As measured, Fe3Ge (Pm-3m) has an ordered moment of 2.2 μB (for Fe, magnetization and Mossbauer spectroscopy).
Q: What does GGA-PBEsol give for Fe3Ge in Fm-3m?
A: The N(E) within ~0.4 eV of E_F is 0.882 states/eV per atom, the spin polarization near E_F is 1.10 % and the maximum local spin moment is 2.567 μ_B.

Task: estimate the HISS result for Ta3V3Co10 in Imm2.
Answer: calculated bandgap 0.00 eV

Q: What does MACE-MPA-0+D3(BJ) (machine-learned potential) give for Bi4Ta2O11 (bismuth tantalum oxide) in P-1, no. 2?
A: The ΔH_f is -2.19 eV per atom.

Task: estimate the r²SCANh result for Cd3Zn4O7 (cadmium zinc oxide) in Cm, no. 8.
Answer: calculated largest energy gap near the Fermi level 0.969 eV and calculated HOMO-LUMO gap 0.969 eV